Simulation summary

When BaCaTi2O6 (space group No. 123) is calculated with rigid-ion Morse (force field), the V/N is 12.1 Å³/atom.
When orthorhombic GeNi (space group Pnma, orthorhombic) (-1.2% biaxial strain parallel to (001)) is calculated with MACE-MPA-0 (machine-learned potential), the V/N is 13.6 Å³/atom. As measured, unstrained GeNi (Pnma) has a volume of 13.40 Å³/atom (diffraction).
When GePbSeTe (space group P4/mmm, tetragonal) is calculated with PBEsol, the V/N is 27.9 Å³/atom.
When GaInN$_{4}$Sb$_{2}$ (space group Pm, monoclinic) is calculated with r2SCAN, the V/N is 16.5 Å³/atom.
We ran PBE on Fe$_{6}$ScSn$_{6}$ (space group P6/mmm, hexagonal) and found that its V/N is 17.1 Å³/atom.
When GeO$_{8}$Sn$_{3}$ (space group Cmmm, orthorhombic) (uniaxially strained by +2% along [010]) is calculated with PBEsol, the V/N is 11.7 Å³/atom.
When Cr$_{3}$N$_{4}$Ta$_{3}$W$_{2}$ (space group P4mm, tetragonal) (under 4 GPa pressure) is calculated with PET-OMat-S (machine-learned potential), the V/N is 11.3 Å³/atom.
We ran PBE on GaAl3N4 (space group P3m1) (-1.5% biaxial strain in the (0001) plane) and found that its V/N is 10.8 Å³/atom.